First-principles data

1. galena (lead sulfide), ε = +1% along [110], all other strain components zero: MACE-MPA-0 (machine-learned potential) lowest zone-center optical phonon frequency (negative if imaginary) -31.03 cm^-1
2. Mg2PN3 [Cmc2_1, #36], ε = +1% along [001], all other strain components zero: DFT (PBEsol) lowest zone-center optical phonon frequency (negative if imaginary) 226.4 cm^-1, relative permittivity ε_r (electronic contribution, averaged over directions) 4.309, direction-averaged n(0) 2.076
3. La2H2ClI3 [P3m1], on the lattice of Y2H2ClI3: PET-OMat-S+D3(BJ) (machine-learned potential) lowest zone-center optical phonon frequency (negative if imaginary) 25.52 cm^-1
4. SrZrSO6 [P312, #149]: evGW0@r²SCAN calculated smallest direct gap 4.735 eV
5. ScSb3STe5 [Pm, #6]: r²SCAN+D3(BJ)-ATM+SOC (remark: doubtful: it includes the strain energy of another functional's geometry) ΔE_f -0.51 eV atom⁻¹
6. NbIr3 [Pm-3m, #221], ε = +3% along [111], all other strain components zero: DFT (PBEsol) (remark: without LO-TO splitting) highest Γ-point phonon frequency 175 cm^-1
7. KNa4CuO2Se [P4/mmm]: HSE06 hybrid DFT cell volume per atom 21.0 Å³/atom
8. CdSn2As2 [R-3m, #166], [11-20], [1-100] shear strain component = +3%: DFT (PBEsol) lowest zone-center optical phonon frequency (negative if imaginary) 60.83 cm^-1
9. BaRh2Cu3 [P6/mmm, #191]: HSE06 hybrid DFT density of states N(E) averaged over approximately E_F ± 0.2 eV 0.426 states/eV per atom, shear modulus (VRH average) 33.54 GPa, aggregate Young's modulus Y (VRH) 90.48 GPa, elastic stiffness constant C11 121.0 GPa, elastic stiffness constant C12 82.88 GPa, elastic stiffness constant C13 76.76 GPa
10. Li2PdF3Br [Amm2]: SevenNet-0 (machine-learned potential) lowest zone-center optical phonon frequency (negative if imaginary) -46.78 cm^-1
11. Sr2Ag6Al3Ga [P-6m2, #187]: r2SCAN meta-GGA ΔE_f -0.23 eV atom⁻¹
12. Pt3Cu2 [R-3m, #166], under 16 GPa pressure: r²SCAN+D3(BJ) (remark: doubtful: the average over energy may be far from the value at the Fermi level itself, and can even change the other way) density of states N(E) averaged over approximately E_F ± 0.2 eV 0.711 states/eV per atom
13. TiMnCoSn [F-43m, #216]: HSE06 hybrid DFT (remark: without LO-TO splitting) highest Γ-point phonon frequency 290 cm^-1
14. LiBaSb [P-6m2, #187]: DFT (PBEsol) elastic stiffness constant C13 12.62 GPa, elastic stiffness constant C33 64.24 GPa, elastic stiffness constant C44 16.99 GPa, isotropic Poisson ratio (VRH) 0.222, longitudinal sound speed in the polycrystalline material 3.578 km/s, polycrystalline shear wave velocity 2.138 km/s
15. CdZnSSe [R3m, #160], under uniaxial strain of -4.5% in the [0001] direction: PBE0 calculated smallest direct gap 2.488 eV; vs lab value: Cd0.5Zn0.5S0.5Se0.5 (wurtzite, P63mc): band gap = 2.43 eV (film, 300 K, optical transmission)
16. Sc2Se2Te [Immm, #71], (100) plane strained biaxially by +0.5%: evGW@r²SCAN calculated smallest direct gap 3.051 eV